Computed values

## YLuAu2In4 [#38], on the lattice of YLuNi2In4
DFT-PBEsol results
electronic density of states near the Fermi level (within about 0.2 eV): 0.374 states/eV per atom

## ordered Ga0.5Al0.5P [#156]
DFT-r2SCAN results
hole effective mass (harmonic mean over directions): 0.350 mₑ

## BeTe [#164]
HSE06+D3 results
atomic volume: 23.4 Å^3/atom

## PuPt [Pm-3m]
LDA (VWN) results
remark: doubtful: it includes the strain energy of another functional's geometry
relative energy E_rel (reference: Cmcm structure): 43.40 meV atom⁻¹

## Hg7S2Te5 [R3m]
PBEsol+D3(BJ) results
remark: doubtful: it includes the strain energy of another functional's geometry
ΔHf: -0.06 eV/atom

## Be2AsN3 [#36]
HSE06+BSE results
refractive index n at 589 nm with electron-hole interaction: 2.242

## In2AlBP4 [#38]
TPSS results
atomic volume: 20.7 Å^3/atom

## ordered Sr0.5Ca0.5PdAl2Si [#5], -2.4% biaxial strain in the (100) plane
DFT-PBEsol results
remark: doubtful
E_strain: 10.85 meV atom⁻¹

## RaMgBiH [#156]
DFT-HSE06 results
computed electronic band gap: 1.99 eV

## Ni3PdPt4Pb4 [#107], +3% biaxial strain in the (100) plane
BLYP results
electronic density of states near the Fermi level (within about 0.4 eV): 0.813 states/eV per atom

## Y2GaAl4Si [#38]
DFT (LDA) results
electronic density of states near the Fermi level (within about 0.2 eV): 0.252 states/eV per atom

## CuPS3 [#12], C2/m order with 43% unlike pairs
PET-MAD-S 1.6 (machine-learned potential) results
ΔHf: -0.08 eV/atom

## SrEuAg4Sn4 [#99]
DFT-PBEsol results
spin polarization near EF: 52.43 %
maximum spin magnetic moment on a single atom: 6.560 μB

## CaIn [#221]
HSE12s+SOC results
atomic volume: 28.9 Å^3/atom

## Hf8GaN4 [#87]
MACE-MPA-0 (machine-learned potential) results
frequency of the lowest Γ-point optical mode (negative values denote imaginary frequencies): 45.48 cm⁻¹

## Ni3Cu [#25]
DFT (LDA) results
element-resolved orbital moment for the most magnetic element: 0.039 μB

## beta-tetrathiafulvalene (C6H4S4), at 1 GPa
HSE06+D3(BJ) results
remark: without LO-TO splitting
top zone-centre optical mode: 3262 cm⁻¹

## Rb2CdGeSe4 [#82], on the lattice of K2CdGeSe4
DFT-PBEsol results
threshold energy for strong absorption (10 per micrometer): 2.320 eV
reflectance at 589 nm: 25.55 %
real refractive index (589 nm): 3.041
extinction coefficient k at 589 nm: 0.097
real refractive index (193 nm): 1.889
extinction coefficient k at 193 nm: 1.742

## Li2MnSnSe4 [I-4], -1.5% biaxial strain in the (110) plane
DFT-r2SCAN results
total magnetic moment per atom: 0.00 Bohr magnetons per atom

## AgCu [#123], -1% uniaxial strain along [100]
DFT-HSE06 results
computed electronic band gap: 0.00 eV

## Hf2TaW6 [C2/m]
DFT-PBEsol results
frequency of the lowest Γ-point optical mode (negative values denote imaginary frequencies): 115.5 cm⁻¹

## Ca3ZnO [Pm-3m]
PET-OMat-S (machine-learned potential) results
bulk modulus K: 45 GPa

## NiPt7Sn [#44]
DFT-PBEsol results
atomic volume: 15.0 Å^3/atom

## C4H10F4GeS2 [#14], at 6 GPa
r²SCAN+D3(BJ) results
remark: doubtful: two programs disagree under rVV10
me*: 1.53 mₑ

## Ca5B3O9F [#8]
vdW-DF results
me*: 0.62 mₑ

## K5PtAgO2 [P4/mmm]
AM05 results
ΔHf: -0.67 eV/atom

## P [Pm-3m]
rVV10 results
atomic volume: 15.2 Å^3/atom
measured: P (Cmce): volume 19.03 Å³/atom (293 K, diffraction)

## MnFe3PtNi [#25]
DFT (LDA) results
remark: doubtful
total magnetic moment per atom: 0.80 Bohr magnetons per atom

## Ti4PtNiAl6 [#44], -0.5% biaxial strain in the (001) plane
DFT-HSE06 results
atomic volume: 14.9 Å^3/atom

## Sc5In4Sn [#123], on the lattice of Sc5In4Ga
DFT-r2SCAN results
electronic density of states near the Fermi level (within about 0.2 eV): 0.957 states/eV per atom

## Au3Ag4 [Immm]
MS-PBEl results
remark: doubtful: it includes the strain energy of another functional's geometry
ΔHf: -0.06 eV/atom

## BaTeP2O8 [#12]
DFT-r2SCAN results
hole effective mass (harmonic mean over directions): 3.130 mₑ